Computed values

PBEsol predicts that the (11-20) surface plane of Ga3PAs2 (P3m1) (3.9 Å thick film) has a calculated smallest direct gap of 1.802 eV. HSE06@PBE predicts that a two-dimensional crystal of ordered In0.75Ga0.25Se (Cm) (1-layer slab) has a calculated smallest direct gap of 2.385 eV. r²SCAN gives the (100) surface plane of Lu2Si3N4O3 (P-421m) (3.8 Å thick film) a calculated smallest direct gap of 3.001 eV. HSE06 predicts that the (001) surface plane of GeSiN2O (P21) (19.2 Å thick film) has a calculated smallest direct gap of 4.527 eV. HSE06@PBE gives InTe (R3m) a calculated smallest direct gap of 0.673 eV. As measured, InTe (I4/mcm) has a band gap of 0.22 eV (polycrystal, optical absorption). optB88-vdW predicts that a two-dimensional crystal of rhombohedral WS2 (3 monolayers) has a calculated smallest direct gap of 1.687 eV. Experimentally, bulk WS2 (3R, R3m) has a smallest direct gap of 2.06 eV (77 K, A exciton transition energy, exciton binding not added). PBE0@PBE predicts that the (110) surface plane of ordered NaBr0.5Cl0.5 (P4/mmm) (5.8 Å thick film) has a calculated smallest direct gap of 6.680 eV. HSE06 gives GeBiSbTe4 (R3m) (remark: doubtful: the step to a band edge, which was taken from another method's bands, may not hold here) a calculated smallest direct gap of 0.374 eV. In the lab, GeBiSbTe4 (trigonal, R-3m) shows a band gap of 0.2 eV. rVV10 predicts that a two-dimensional crystal of GeSb2Se2Te2 (R3m) (1-layer slab) has a calculated smallest direct gap of 0.483 eV. PBEsol predicts that a (11-20) surface slab of Al2InN3 (slab thickness of about 10 Å, indexed in the ordered cell, In atoms nearest the surface replaced with Y) has a calculated smallest direct gap of 1.460 eV. HSEsol gives the (11-20) surface plane of ordered Hg0.5Cd0.5Se (P3m1) (4.4 Å thick film) a calculated smallest direct gap of 2.513 eV. r²SCAN gives CuPt-ordered GaP0.5As0.5 (R3m) a calculated smallest direct gap of 1.464 eV. In the lab, GaP0.5As0.5 (alloy, F-43m) shows a smallest direct gap of 2.04 eV (polycrystal, 1e+17 carriers per cm³, 300 K, electroreflectance).